DFT results

formula & symmetry & system & lab value & method & remark & result \\
\hline
Sr$_2$Ru$_4$SiGe$_3$ & Amm2, no. 38 & - & - & PET-OMat-S (machine-learned potential) & - & bulk modulus B 73 GPa \\
MgScCoNi$_3$ & R3m, no. 160 & - & - & r²SCAN+rVV10 & - & DOS near E$_F$ (about ±0.4 eV) 0.635 states/eV per atom; spin polarisation near the Fermi level -31.00 %; largest local magnetic moment (spin contribution) 1.655 μ_B; formation energy referenced to the F-43m phases of MgScNi$_4$ and MgScCo$_4$ 19.23 meV/atom \\
Zn$_4$S$_3$Se & P-4m2, no. 115 & external pressure of 16 GPa & - & GGA-PBEsol & - & cell volume per atom 17.2 Å³/atom \\
PNO$_2$F$_6$ & Cmmm, no. 65 & external pressure of 0.5 GPa & - & r²SCAN+D3(BJ) & doubtful: two programs disagree under rVV10 & cell volume per atom 11.3 Å³/atom \\
MgZnSe$_2$ & R3m, no. 160 & external pressure of 6 GPa & - & r²SCAN & - & lattice parameter a 3.978 angstrom; lattice constant c 19.60 angstrom; mass per unit volume 4.593 g/cm³; ⟨d$_{NN}$⟩ 2.416 angstrom; min. Se–1NN distance 2.392 angstrom; longest Se bond length in the first coordination shell 2.495 angstrom \\
Y$_2$MgAl & P4/mmm, no. 123 & - & - & DFT-LDA & - & DOS near E$_F$ (about ±0.2 eV) 0.699 states/eV per atom; ⟨v$_F$⟩ 2.827 10⁵ m/s \\
LuCuGe & P63/mmc & - & - & vdW-DF-cx & - & DOS near E$_F$ (about ±0.2 eV) 0.305 states/eV per atom \\
YScCSe & P6$_3$mc, no. 186 & - & - & mBEEF & - & E$_f$ -1.31 eV atom⁻¹ \\
CdSnSe$_2$ & P4/mmm, no. 123 & - & - & MS-PBEl & - & calculated bandgap energy 0.00 eV \\
YHf2N3 & P-3m1 & - & - & HSE & - & DOS near E$_F$ (about ±0.2 eV) 0.203 states/eV per atom \\
SrLaAgSSe$_2$ & Cmcm, no. 63 & - & - & GGA-PBEsol & - & minimum optical phonon frequency ω$_{min}$ at the Γ point (imaginary modes negative) 49.18 cm-1; mean high-frequency relative permittivity 7.438; isotropically averaged refractive index n(λ → ∞) 2.727 \\
Rh4Sn7Pb & P-43m & - & - & r²SCAN & - & calculated bandgap energy 0.00 eV \\
RbNaCaH4 & I4mm & - & - & GGA-PBEsol & - & cell volume per atom 18.4 Å³/atom \\
hexagonal MnCoGe & P63/mmc & +2.4% biaxial strain in the (10-10) plane, other dimensions held & unstrained MnCoGe (Ni2In type, P63/mmc): saturation moment per atom 0.9 μB & AM05 & - & net magnetization 1.15 Bohr magnetons per atom \\
SrCu & R-3m & - & - & rSCAN & - & DOS near E$_F$ (about ±0.2 eV) 0.549 states/eV per atom \\
NbPt$_3$S$_8$ & P-3m1, no. 164 & - & - & HISS+SOC & doubtful: the cells may be in different spin or electronic states, so their differences needn't come from the stated change & DOS near E$_F$ (about ±0.4 eV) 0.217 states/eV per atom \\
GaAl$_2$N$_3$ & Immm, no. 71 & +0.75% equibiaxial strain in (010) & GaAl2N3 (alloy, P63mc): refractive index 2.176 (film, in the basal plane, prism coupling at 632.8 nm) & G0W0+BSE & - & n(589 nm) with excitonic effects 2.380 \\
inverse Heusler Mn$_2$FeAl & - & constrained to the Mn$_2$FeGa lattice & - & HSE & doubtful & minimum optical phonon frequency ω$_{min}$ at the Γ point (imaginary modes negative) 155.6 cm-1 \\
Cs2OsO2F4 & C2/m & - & - & DD-r²SCANH & - & calculated lowest direct band-gap energy E$_{dir}$ 5.624 eV \\
Nb$_7$Ir & I4/mmm, no. 139 & - & - & HSE & - & cell volume per atom 17.1 Å³/atom \\
HfTaNb & Imma, no. 74 & - & - & GGA-PBEsol & - & DOS near E$_F$ (about ±0.2 eV) 1.808 states/eV per atom; arithmetic mean of the Voigt and Reuss shear moduli 33.77 GPa; Young's modulus (Voigt–Reuss–Hill average) 94.71 GPa; orientationally averaged unscreened plasma frequency 4.342 eV; direction-averaged ρλ 7.869 10⁻¹⁶ Ω m²; Voigt-Reuss-Hill Poisson ratio ν$_{VRH}$ 0.402 \\
K4H2O2BrCl & Pm & - & - & r²SCAN & - & minimum optical phonon frequency ω$_{min}$ at the Γ point (imaginary modes negative) 55.49 cm-1; mean high-frequency relative permittivity 2.336; isotropically averaged refractive index n(λ → ∞) 1.528 \\
In$_2$GaN$_3$ & P-3m1, no. 164 & +2% equibiaxial strain in (0001) & - & GGA-PBEsol & - & minimum optical phonon frequency ω$_{min}$ at the Γ point (imaginary modes negative) 70.76 cm-1 \\
Na$_2$AcYS$_4$ & P2/m, no. 10 & - & - & r²SCAN+D3(BJ) & - & mean high-frequency relative permittivity 4.672; isotropically averaged refractive index n(λ → ∞) 2.162 \\
V4MoW3 & Fmmm & - & - & GGA-PBEsol & - & E$_f$ -0.08 eV atom⁻¹ \\
GaAlNAs & P222$_1$, no. 17 & - & - & PET-OMat-S (machine-learned potential) & - & Debye characteristic temperature from elastic data 442.2 K \\
Au5Sn & C2/m & - & Au5Sn (R32): volume 17.88 Å³/atom (diffraction) & N12 & - & cell volume per atom 18.2 Å³/atom \\
Sr$_3$CaSe$_8$ & P2, no. 3 & - & - & GGA-PBEsol & - & cell volume per atom 27.2 Å³/atom \\
barium hexafluorostannate & Fm-3m, no. 225 & -1.6% equibiaxial strain in (001) & - & SCAN & - & calculated bandgap energy 6.86 eV \\
LaBiAl$_2$O$_6$ & I4mm, no. 107 & - & - & r²SCAN & doubtful & hole effective mass (harmonic mean over directions) 1.128 m_0 \\
BaIn$_2$P$_2$ & P6$_3$/mmc, no. 194 & - & - & PET-OMat-S (machine-learned potential) & - & arithmetic mean of the Voigt and Reuss shear moduli 32.03 GPa; Young's modulus (Voigt–Reuss–Hill average) 77.91 GPa; elastic modulus C$_{11}$ 82.97 GPa; elastic modulus C$_{12}$ 23.92 GPa; elastic modulus C$_{13}$ 26.39 GPa; elastic modulus C$_{33}$ 93.08 GPa \\
wolframite-type scandium orthoniobate & P2/c, no. 13 & uniaxial [001] strain of +2% & - & GGA-PBEsol & - & E(ε) − E(0) 2.898 meV/atom; uniaxial normal stress (compression negative) 4.071 GPa \\